DFT results

SnAl3 in P63/mmc; LDA (VWN); electronic DOS in a window of about ±0.2 eV centered on the Fermi energy: 0.513 states/eV per atom
MoTa in Cmmm; r2SCAN; electronic DOS in a window of about ±0.2 eV centered on the Fermi energy: 0.710 states/eV per atom; ⟨vF⟩: 6.620 10⁵ m/s
PdCo in R-3m, at 4.5 GPa; r2SCAN; electronic DOS in a window of about ±0.2 eV centered on the Fermi energy: 0.966 states/eV per atom; ⟨vF⟩: 3.971 10⁵ m/s; spin polarization near EF: -74.31 %; largest atomic spin magnetic moment: 2.045 μB [measured: PdCo (alloy, Fm-3m) at ambient pressure: ordered moment 2 μB (for Co, neutron diffuse scattering)]
MoSnO5 in Amm2; PBE (remark: doubtful); electronic DOS in a window of about ±0.2 eV centered on the Fermi energy: 0.106 states/eV per atom
AlRuLa2O6 in P4/mmm, at 16 GPa; SCAN; electronic DOS in a window of about ±0.2 eV centered on the Fermi energy: 0.326 states/eV per atom
GaMn in P4/mmm, on the lattice of TiGa; optB88-vdW; electronic DOS in a window of about ±0.2 eV centered on the Fermi energy: 0.634 states/eV per atom; ⟨vF⟩: 4.207 10⁵ m/s; spin polarization near EF: -31.50 %; largest atomic spin magnetic moment: 2.974 μB
Sn2S3Te in P3m1; PBE; electronic DOS in a window of about ±0.2 eV centered on the Fermi energy: 0.248 states/eV per atom
LaPd2Ge2 in I4/mmm, at 2 GPa; LDA; electronic DOS in a window of about ±0.2 eV centered on the Fermi energy: 0.573 states/eV per atom
EuSnN2 in P3m1, +0.8% biaxial strain in the (0001) plane; PBE (remark: doubtful: the average over energy may be far from the value at the Fermi level itself, and can even change the other way); electronic DOS in a window of about ±0.2 eV centered on the Fermi energy: 1.104 states/eV per atom
Ti in Fm-3m; revTPSS; electronic DOS in a window of about ±0.2 eV centered on the Fermi energy: 1.623 states/eV per atom; ⟨vF⟩: 3.506 10⁵ m/s; G_VRH: 42.69 GPa; Hill-averaged Young's modulus: 114.2 GPa; C11: 146.0 GPa; C12: 102.4 GPa [measured: Ti (P63/mmc): shear modulus 46 GPa (ultrasonic pulse-echo); Ti (hcp, P63/mmc): Young's modulus 110 GPa]
Fe4ScY in F-43m; PW91; electronic DOS in a window of about ±0.2 eV centered on the Fermi energy: 0.852 states/eV per atom; spin polarization near EF: 9.08 %; largest atomic spin magnetic moment: 1.736 μB
C15 ZrV2 in Fd-3m; r2SCAN; electronic DOS in a window of about ±0.2 eV centered on the Fermi energy: 2.048 states/eV per atom